Calculated properties

Crystal & Space group & Case & Functional & Remark & Result & measured \\
\hline
La$_{2}$Ni$_{3}$Si$_{2}$ (001) surface & C2/m, no. 12 & film 17.8 angstroms in thickness & DFT-PBEsol & - & work function 3.8 eV & - \\
MnGaSi (001) surface & I4/mmm, no. 139 & film 9.2 angstroms in thickness & DFT-PBEsol & - & surface energy σ 1.1 J/m^2 & - \\
CaYPt$_{4}$In$_{2}$ (11$\bar{2}$0) surface & P$\bar{6}$m2, no. 187 & film 6.8 angstroms in thickness & PET-OMat-S (machine-learned potential) & - & surface energy σ 1.0 J/m^2 & - \\
Y$_{2}$Pd$_{5}$Ge$_{2}$ & P4/mmm, no. 123 & - & DFT (LDA) & - & formation energy from the elements -0.9 eV per atom & - \\
Nb$_{4}$InGaB$_{2}$ & P$\bar{6}$m2, no. 187 & mercury on the gallium site, 1 of 4 replaced & HISS & - & density of electronic states g(E) within roughly 0.4 eV on either side of the Fermi level 0.225 states/eV per atom & - \\
Sc$_{4}$C$_{2}$SSe & P$\bar{6}$m2, no. 187 & phosphorus on the carbon site, 1 of 8 replaced & DFT-HSE06 & - & density of electronic states g(E) within roughly 0.4 eV on either side of the Fermi level 0.121 states/eV per atom & - \\
Cu2SnS2Se & Cmc21 & (110) surface, 11.6 Å film & DFT-HSE06 & - & VBM depth below vacuum 5.4 eV & - \\
In$_{5}$NP$_{4}$ (11$\bar{2}$0) surface & R3m, no. 160 & film 6.1 angstroms in thickness & DFT-HSE06 & - & computed band-gap energy 1.5 eV & - \\
Cd$_{3}$HgTe$_{4}$ & P3m1, no. 156 & neutral vacancy on the cadmium sublattice (site 3 of 3), simulation box of 32 atoms & DFT-HSE06 & doubtful: the moment doesn't fit the electron count, so bands are partly filled on this k-mesh & computed largest energy gap near the Fermi level 0.777 eV; computed ε(lowest unoccupied) − ε(highest occupied) 0.000 eV; net magnetic moment of the simulation cell (spin only) 1 Bohr magnetons; largest atomic spin magnetic moment 0.250 Bohr magnetons & Cd0.75Hg0.25Te (alloy, F-43m): optical gap 1.03 eV (film, electrodeposited, annealed at 300 C, optical absorption) \\
RbHgBiBr6 & P312 & (11-20) surface, 11.0 Å film & DFT-r2SCAN & - & VBM depth below vacuum 7.0 eV & - \\
palladium phosphide sulfide & Pbcn, no. 60 & two-dimensional (2D) nanosheet, number of layers: 1 & HSE06+D3 & - & average nearest-neighbour interatomic distance 2.161 Å; distance between the outermost atomic planes 4.134 Å; lattice parameter a 5.628 Å; cell length b 5.663 Å & - \\
TeAsI & C2/m, no. 12 & - & rVV10 & - & computed largest energy gap near the Fermi level 0.502 eV; computed ε(lowest unoccupied) − ε(highest occupied) 0.502 eV & - \\
MgLaCuGa$_{2}$ & I$\bar{4}$m2, no. 119 & - & PET-OMAD-S (machine-learned potential) & - & formation energy from the elements -0.4 eV per atom & - \\
neptunium diarsenide & P4/nmm, no. 129 & - & DFT-HSE06 & - & density of electronic states g(E) within roughly 0.2 eV on either side of the Fermi level 0.290 states/eV per atom; spin polarisation near the Fermi level 19.54 %; largest atomic spin magnetic moment 2.981 Bohr magnetons & ordered moment 1.45 μB (ZrSiS type, for Np) \\
TiTaB$_{3}$ (001) surface & Cmcm, no. 63 & film 10.7 angstroms in thickness & r2SCAN+SOC & - & work function 4.4 eV & - \\
Ni$_{5}$Sn & Cmmm, no. 65 & - & DFT-PBEsol & without LO-TO splitting & highest phonon wavenumber at q = 0 (without LO–TO splitting) 271 1/cm & - \\
ZrNiGe (100) surface & Pnma, no. 62 & film 9.8 angstroms in thickness & DFT-r2SCAN & - & average nearest-neighbour interatomic distance 2.468 Å; z$_{max}$ − z$_{min}$ of the slab's atomic positions 9.372 Å; minimum atomic pair distance r$_{min}$ 2.300 Å & - \\
V$_{2}$CoPd & P4/mmm, no. 123 & - & HISS & - & density of electronic states g(E) within roughly 0.4 eV on either side of the Fermi level 0.609 states/eV per atom & - \\
BeZn$_{3}$Te$_{4}$ & P3m1, no. 156 & aluminum on the beryllium site, 1 of 4 replaced & DFT-HSE06 & doubtful: it includes the strain energy of another functional's geometry & substitutional energy 1.0 eV & - \\
bismuth indate & R3c, no. 161 & - & DFT (LDA) & doubtful: it includes the strain energy of another functional's geometry & formation energy from the elements -1.8 eV per atom & - \\
ZnGeAs2 & P-4m2 & - & DFT-HSE06 & - & density of electronic states g(E) within roughly 0.4 eV on either side of the Fermi level 0.025 states/eV per atom & - \\
lithium aluminum diselenide & I$\bar{4}$2d, no. 122 & neutral vacancy on the selenium sublattice, simulation box of 32 atoms & DFT-HSE06 & - & computed largest energy gap near the Fermi level 3.449 eV; computed ε(lowest unoccupied) − ε(highest occupied) 3.449 eV & undoped LiAlSe2 (Pna21): band gap 3.6 eV (powder, optical band gap) \\
SrCuIn$_{3}$ (100) surface & I4mm, no. 107 & film 6.7 angstroms in thickness & DFT-HSE06 & doubtful: it includes the strain energy of another functional's geometry & surface energy σ 0.7 J/m^2 & - \\
TiAl$_{2}$ (100) surface & Pmmn, no. 59 & film 6.2 angstroms in thickness & DFT (LDA) & - & work function 3.9 eV & - \\